ordered CdTe0.75Se0.25 [Amm2]; BEEF-vdW; calculated energy band gap 0.43 eV
RbLiMgSe2 [I-4m2]; hybrid DFT (HSE06); calculated energy band gap 3.48 eV
HfSnSe4 [C2/m]; DFT (PBEsol); calculated energy band gap 0.00 eV
IrRh [P-6m2]; LAK; calculated energy band gap 0.00 eV
Ba5Sb2OSe [P4/mmm]; hybrid DFT (HSE06); calculated energy band gap 1.15 eV
Al4N2AsSb [Pmm2]; WC; calculated energy band gap 0.00 eV
BiInS3 [P21/m]; PBE0; calculated energy band gap 2.64 eV; vs measured: BiInS3 (Pnma): band gap 1.3 eV (film, 500 nm, optical absorption)
HfTaCd [P4/nmm], in the HfTaAg lattice; HSE12; calculated energy band gap 0.00 eV
ZrTi2N3 [P4/mmm]; r2SCAN+rVV10; calculated energy band gap 0.00 eV
SrYAl2Ga2 [Imm2]; hybrid DFT (HSE06); calculated energy band gap 0.00 eV
Ba2Lu2O5 [P4/mmm]; r2SCAN-L; calculated energy band gap 2.13 eV
HfS2 (hafnium disulfide) [R-3m], uniaxially strained by +0.5% along [0001]; SG4; calculated energy band gap 1.01 eV; vs measured: unstrained HfS2 (phase not stated): band gap 2.0 eV (bulk)